First-principles data

According to DFT (LDA), ZnPbSSe [P3m1] (remark: doubtful: the cell's symmetry or starting geometry may have kept it from a lower structure) has a volume of 21.5 Å³ per atom. According to MACE-MPA-0 (machine-learned potential), CsCl-type InRh has a volume of 17.0 Å³ per atom. Measurements on it find a volume of 16.32 Å³/atom (diffraction). At the DFT-PBEsol level, MnSbSe2I [C2/m] shows a volume of 25.8 Å³ per atom. In the lab, it shows a volume of 27.15 Å³/atom (153 K, diffraction). According to PET-OMat-S (machine-learned potential), AgGaTe2 [I-42d] has a volume of 31.7 Å³ per atom. Experimentally, it has a volume of 29.51 Å³/atom (diffraction). According to PBE+D3(BJ), TiZrSe4 [P2/m] has a volume of 22.4 Å³ per atom. When it is measured, the volume is 23.13 Å³/atom (diffraction). At the DFT-PBE level, Ni2YGe2 [I4/mmm] shows a volume of 16.3 Å³ per atom. At the PBE+D3 level, CaAs2O6 [P-31m] shows a volume of 12.1 Å³ per atom. At the DFT-PBE level, rock-salt RbH [Fm-3m] shows a volume of 27.9 Å³ per atom. Experiment gives RbH (Fm-3m) a volume of 27.35 Å³/atom (298 K, diffraction). At the DFT-PBE level, Sn3Si [R3m] shows a volume of 32.0 Å³ per atom. According to MACE-MPA-0+D3(BJ) (machine-learned potential), Pb2Cs2Br3Cl3 [Fmmm] has a volume of 39.3 Å³ per atom. According to PBE+D3(BJ), 3R-WS2 [R3m] has a volume of 17.4 Å³ per atom. Experiment gives it a volume of 17.74 Å³/atom (diffraction). According to PET-OMat-S (machine-learned potential), fcc Ca has a volume of 42.1 Å³ per atom. When it is measured, the volume is 43.93 Å³/atom (298 K, diffraction). At the PET-OMat-S (machine-learned potential) level, GaIn4As2Sb3 [R3m] shows a volume of 32.7 Å³ per atom. At the MACE-MPA-0 (machine-learned potential) level, Ir2ZnB2 [I4/mmm] shows a volume of 11.3 Å³ per atom. When Ir2ZnB2 (I4/mmm) is measured, the volume is 11.08 Å³/atom (diffraction). According to MACE-MPA-0 (machine-learned potential), LaMnFeGe2 [I-4m2] has a volume of 18.2 Å³ per atom. At the SevenNet-0+D3(BJ) (machine-learned potential) level, BiSbBr6 [C2] shows a volume of 33.7 Å³ per atom.